Calculated properties

Q: What does PBE give for NaCl-type SrSe?
A: The mean atomic volume is 31.3 A^3/atom.
When SrSe (Fm-3m) is measured, the volume is 30.23 Å³/atom (diffraction).

Q: What does r²SCAN give for PbSnSSe (P4/mmm)?
A: The mean atomic volume is 27.1 A^3/atom.